Computed values

[PET-MAD-S 1.6+D3(BJ) (machine-learned potential)] Mg2AsP7 (P1, No. 1): compression modulus = 63 GPa
[r2SCAN] NbTaIn2O8 (P2, No. 3), (010)-plane biaxial strain: -0.75%: total energy per atom referenced to zero strain = 1.284 meV per atom, mean in-plane stress σ∥ (positive = tensile) = -2.272 GPa
[r2SCAN] Al2RuPt (Fm-3m, No. 225): DOS near EF (about ±0.2 eV) = 0.276 states/eV per atom, mean magnitude of the group velocity on the Fermi surface = 4.816 10⁵ m/s, isotropic shear modulus μ (Hill approximation) = 104.0 GPa, modulus of elasticity (Hill average) = 270.0 GPa, elastic constant C11 = 326.8 GPa, elastic constant C12 = 171.3 GPa
[WC] iridium monoboride (Pnma, No. 62) (remark: doubtful: it includes the strain energy of another functional's geometry): heat of formation = -0.20 eV/atom
[PET-OMAD-S (machine-learned potential)] TlLa3C (Pm-3m, No. 221): volume per atom = 28.0 Å3/atom
[PBEsol] CdAuCsSe2 (Cmme, No. 67), (001)-plane biaxial strain: +1.5%: calculated Eg^dir = 2.123 eV
[r2SCAN] GaSb (R-3m), -1% uniaxial strain along [0001]: volume per atom = 28.9 Å3/atom
[HSE06] Ti2S (P-3m1, No. 164), with the lattice vectors of Zr2S: DOS near EF (about ±0.2 eV) = 0.447 states/eV per atom
[PBEsol] indium(I) selenide (P-3m1, No. 164), with the lattice vectors of In2Te (remark: without LO-TO splitting): highest optical phonon frequency at Γ = 103 cm^-1
[rVV10] titanium nitride bromide (R-3m, No. 166): frequency of the lowest Γ-point optical mode (negative values denote imaginary frequencies) = 78.55 cm^-1
[GFN1-xTB (tight binding)] Nb8V (I4/mmm): elastic constant C44 = 59.66 GPa, Poisson's ratio νH in the Hill approximation = 0.325, polycrystalline longitudinal elastic wave velocity vl = 4.500 km/s, polycrystalline transverse sound velocity = 2.290 km/s, elastic-constant Debye temperature TD = 292.4 K
[SevenNet-l3i5 (machine-learned potential)] copper selenophosphate (P-43m, No. 215): volume per atom = 21.0 Å3/atom [experiment: Cu3PSe4 (Pmn21): volume 20.39 Å³/atom (diffraction)]
[PBEsol] InSrP (P3m1, No. 156), with the lattice vectors of SrInAs (remark: doubtful): average high-frequency dielectric constant = 13.29, isotropically averaged refractive index n(λ → ∞) = 3.645
[PBEsol] Ir4P4Te3S (R3, No. 146), (0001)-plane biaxial strain: +1.5% (remark: without LO-TO splitting): highest optical phonon frequency at Γ = 394 cm^-1
[EAM (force field)] MoW (P21/m, No. 11): relative total energy (Cmmm phase taken as zero) = -0.75 meV per atom
[r2SCAN] Os3Nb (Pm-3m, No. 221): DOS near EF (about ±0.2 eV) = 0.997 states/eV per atom, mean magnitude of the group velocity on the Fermi surface = 5.119 10⁵ m/s
[MS-PBEl] Sc4As3S (Cmmm) (remark: doubtful: it includes the strain energy of another functional's geometry): heat of formation = -1.57 eV/atom
[PET-MAD-S 1.6 (machine-learned potential)] InHg2AgSe2S2 (Cm, No. 8): heat of formation = -0.37 eV/atom
[r2SCAN] Pb5MgSSe5 (P2/m, No. 10), (001)-plane biaxial strain: +1.5%: volume per atom = 28.0 Å3/atom
[PBEsol] AuLa2LiO2Te2 (P-4m2, No. 115): hole effective mass mh* harmonically averaged over directions = 0.364 m_0, isotropic shear modulus μ (Hill approximation) = 32.19 GPa, modulus of elasticity (Hill average) = 83.29 GPa, elastic constant C11 = 130.6 GPa, elastic constant C12 = 49.07 GPa
[HSE06] Ti4SnC2Se (P-6m2), on the lattice of Zr4SnC2Se: DOS near EF (about ±0.2 eV) = 0.445 states/eV per atom
[PBEsol] Sn3ZrS6Se2 (C2/m, No. 12) (remark: without LO-TO splitting): highest optical phonon frequency at Γ = 312 cm^-1
[r2SCAN] MnCr2 (Cmcm, No. 63), (010)-plane biaxial strain: +0.8% (remark: without LO-TO splitting): highest optical phonon frequency at Γ = 332 cm^-1
[PBEsol] Hg4BeS5 (I-4, No. 82): elastic constant C33 = 85.13 GPa, elastic constant C44 = 31.08 GPa, Poisson's ratio νH in the Hill approximation = 0.353, polycrystalline longitudinal elastic wave velocity vl = 3.636 km/s, polycrystalline transverse sound velocity = 1.734 km/s, elastic-constant Debye temperature TD = 205.8 K
[r2SCAN] GaZn2Au6Hf3 (Immm, No. 71): heat of formation = -0.45 eV/atom
[HSE06] CoBa3N2O (P4/mmm, No. 123) (remark: without LO-TO splitting): highest optical phonon frequency at Γ = 733 cm^-1
[mBEEF] Ba4O3 (P-43m, No. 215), (111)-plane biaxial strain: +2.4%: volume per atom = 32.4 Å3/atom
[r²SCAN+SOC] Ga2AuCu3Ca4 (Cm, No. 8), (001)-plane biaxial strain: +1%: DOS near EF (about ±0.2 eV) = 0.460 states/eV per atom, total energy per atom referenced to zero strain = 1.612 meV per atom, mean in-plane stress σ∥ (positive = tensile) = 1.163 GPa
[r2SCAN] Bi2CsF7 (Cmmm, No. 65) (remark: without LO-TO splitting): highest optical phonon frequency at Γ = 451 cm^-1
[PBEsol] ZnInAlSeS3 (P1): compression modulus = 41 GPa
[MS-B86bl] AlInZnZr (Pmmm, No. 47): volume per atom = 18.3 Å3/atom
[WC] Bi2Sc6PS3 (C2/m, No. 12): DOS near EF (about ±0.4 eV) = 0.454 states/eV per atom